First-principles data

According to revPBE+D3(BJ), the rutile GeO$_2$(110) surface (space group P4$_2$/mnm) (d$_{slab}$ = 9.4 Å) (remark: doubtful: it includes the strain energy of another functional's geometry) has a surface energy of 1.42 J/m².

At the DFT (PBEsol) level, neutral interstitial Li (Li$_{\mathrm{i}}$) in silver aluminum telluride (AgAlTe$_2$) (space group R$\bar{3}$m) (pure-element reservoirs, 28-atom supercell) shows a defect formation energy of -0.92 eV.

At the DFT (PBEsol) level, the (11$\bar{2}$0) face of titanium aluminum nitride (TiAlN$_2$) (space group P3m1) (d$_{slab}$ = 6.3 Å) shows an electron affinity of 3.16 eV.

According to r2SCAN meta-GGA, neutral interstitial B (B$_{\mathrm{i}}$) in thorium iridium silicide (ThIr$_2$Si$_2$) (space group P4/nmm) (pure-element reservoirs, 30-atom supercell) has a defect formation energy of 1.71 eV.

According to DFT-LDA, indium phosphide (InP) has a volume of 24.9 Å³ per atom. In experiments on it, the volume is 25.03 Å³/atom (diffraction).

According to HSE06 hybrid DFT, a 2D slab of ordered WS$_{1.5}$Se$_{0.5}$ (space group Cm) (2-layer-thick film) (remark: doubtful) has an electron affinity of 3.30 eV.

According to PBE+D4, the (11-20) surface of MgCdTe2 (space group R3m) (6.9 Å film) (remark: doubtful: it includes the strain energy of another functional's geometry) has a surface energy of 0.43 J/m².

At the PET-MAD-S 1.6 (machine-learned potential) level, Ca$_{12}$N$_4$As$_3$P (space group Pm) shows a shear modulus (Hill average) of 42.97 GPa, a Young's modulus (Hill average) of 105.0 GPa, a highest zone-centre vibration of the computed cell of 503.2 cm⁻¹, an energy of mixing from Ca3NAs and Ca3NP in the Pnma structure of 2.063 meV/atom, a Poisson's ratio (Hill average) of 0.222 and a longitudinal speed of sound in a polycrystal of 6.221 km/s.

At the DFT (PBEsol) level, ordered Ti$_{0.6}$Zr$_{0.4}$N (space group C2/m) shows a mean distance from Zr to its 6 nearest neighbours of 2.207 Å.

At the DFT (PBEsol) level, ordered Sc$_{0.6}$In$_{0.4}$N (space group I4/mmm) shows a lowest optical phonon at the zone centre (negative if imaginary) of 105.5 cm⁻¹.

At the DFT (PBE) level, a (001) thin film of manganese telluride (MnTe$_2$) (thickness ≈ 8 Å) shows a density of states within about 0.2 eV of the Fermi level of 0.420 states/eV per atom, a spin polarisation near the Fermi level of 60.57 % and a largest spin moment on one atom of 3.297 μB.

According to DFT (PBE), the rock-salt EuO(001) surface (d$_{slab}$ = 5.1 Å) has a surface energy of 0.49 J/m².